{"compound": "tetragonal BaPd2P2", "space_group": "P4/mmm, No. 123", "system": "using the CaPd2P2 cell parameters", "method": "PBEsol", "electronic DOS in a window of about ±0.2 eV centered on the Fermi energy [states/eV per atom]": 0.302, "direction-averaged ω_p [eV]": 3.893, "Drude ħω_p (ab-plane component) [eV]": 3.795, "unscreened plasma frequency along c [eV]": 4.080, "direction-averaged ρλ [10⁻¹⁶ Ω m²]": 20.73, "basal-plane ρλ [10⁻¹⁶ Ω m²]": 21.96}
{"compound": "ScLa2", "space_group": "I4/mmm", "method": "PBEsol", "ρλ product along [001] [10⁻¹⁶ Ω m²]": 13.95}
{"compound": "tetragonal LaRu2SiAs", "space_group": "I4mm, No. 107", "method": "PET-MAD-S 1.6 (machine-learned potential)", "mean atomic volume [Å^3/atom]": 18}
{"compound": "high-temperature Ru2Ge3", "system": "at 6 GPa", "method": "r2SCAN", "mean atomic volume [Å^3/atom]": 15, "measured": "Ru2Ge3 (P-4c2) at ambient pressure: volume 14.76 Å³/atom (diffraction)"}
{"compound": "trigonal Hf5S3Se5Te2", "space_group": "P3m1, No. 156", "system": "(0001) in-plane biaxial strain of +4.5%", "method": "r2SCAN+D3(BJ)", "lattice parameter a [angstrom]": 3.919, "c-axis lattice parameter [angstrom]": 30.53, "mass per unit volume [g/cm³]": 6.700, "average nearest-neighbor distance ⟨d_NN⟩ [angstrom]": 2.690, "smallest first-neighbour distance of tellurium [angstrom]": 2.894, "longest Te–neighbour distance in the first coordination sphere [angstrom]": 2.894}
{"compound": "monoclinic Na4GaI5", "space_group": "C2/m, No. 12", "method": "PET-MAD-S 1.6 (machine-learned potential)", "bulk modulus K [GPa]": 17}
{"compound": "hexagonal BaO", "space_group": "P63/mmc, No. 194", "method": "HISS", "calculated E_g^dir [eV]": 4.094, "measured": "BaO (NaCl type, Fm-3m): smallest direct gap 3.98 eV (single crystal, 2 K, direct gap at X point)"}
{"compound": "hexagonal ScSe", "space_group": "P63/mmc, No. 194", "method": "MS-PBEl", "E_form [eV atom⁻¹]": -1.6}
{"compound": "orthorhombic Ti6TeSe3", "space_group": "Amm2, No. 38", "method": "rVV10", "mean atomic volume [Å^3/atom]": 20}
{"compound": "NaF3", "space_group": "R-3m", "method": "HSE06", "mean atomic volume [Å^3/atom]": 12}
{"compound": "cubic IrAuIn2", "space_group": "Fm-3m, No. 225", "method": "PBEsol", "mean atomic volume [Å^3/atom]": 18}
{"compound": "α-PbO", "space_group": "P4/nmm", "system": "-1.5% biaxial strain in the (110) plane", "method": "HSE06", "calculated E_g [eV]": 1.7, "measured": "unstrained PbO (litharge (α, tetragonal), P4/nmm): band gap 1.9 eV"}
{"compound": "orthorhombic Ni2CuAl3", "space_group": "Cmmm, No. 65", "system": "at 20 GPa", "method": "EAM (force field)", "mean atomic volume [Å^3/atom]": 12}
{"compound": "rhombohedral B5N2As3", "space_group": "R3m, No. 160", "system": "at 3 GPa", "method": "HSE03", "mean atomic volume [Å^3/atom]": 10}
{"compound": "V3P", "space_group": "Pm-3n", "method": "SevenNet-0 (machine-learned potential)", "arithmetic mean of the Voigt and Reuss shear moduli [GPa]": 55.34, "VRH Young's modulus [GPa]": 151.6, "elastic stiffness coefficient c11 [GPa]": 294.3, "elastic stiffness coefficient c12 [GPa]": 142.5, "elastic stiffness coefficient c44 [GPa]": 44.70, "ν (Hill average)": 0.369}
{"compound": "orthorhombic MoSe3", "space_group": "Imma, No. 74", "method": "HSE06", "electronic DOS in a window of about ±0.4 eV centered on the Fermi energy [states/eV per atom]": 0.528, "highest Γ-point phonon frequency of the simulation cell [1/cm]": 281.2}